First-principles data

According to r²SCAN, rubidium hydroxide (#36) has a net spin moment of 0.00 μB per atom.
At the r²SCAN+U ΔSCF, scaled to measurement level, perovskite potassium trifluoromagnesate shows an est. lowest Eu(II) 4f-to-5d transition energy in absorption of 3.84 eV.
According to PBE, Ba2AuGe (#74) has a computed electronic band gap of 0.00 eV.
According to a learned potential, on slabs that it relaxed and DFT didn't, SrNiF6 (#166) has an average surface energy of the equilibrium crystal shape from slabs relaxed with a machine-learned potential rather than DFT of 0.41 J m⁻², an area fraction of the dominant facet family in the Wulff shape (MLIP-relaxed slabs, no DFT relaxation) of 78 %, an equilibrium crystal shape (ECS) flatness (slabs relaxed by ML potential, not DFT) of 1, an elongation of the Wulff polyhedron based on surface slabs relaxed by a machine-learned force field instead of DFT of 2.13 and a sphericity of the equilibrium crystal shape from slabs relaxed with a machine-learning potential rather than DFT of 0.84.
At the PBEsol level, La2CuGaSi (#63) shows a volume per atom of 22.9 Å³/atom.
Measurements on AgInS2 (I-42d) find a volume of 24.16 Å³/atom (diffraction). According to r²SCAN, tetragonal silver indium disulfide has a volume per atom of 24.6 Å³/atom.
At the HSE06 level, CaBe2As2 (#164) shows a computed electronic band gap of 1.25 eV.
According to r²SCAN, Ca3Mg4Si4 (#8) has a formation energy from the elements of -0.38 eV atom⁻¹.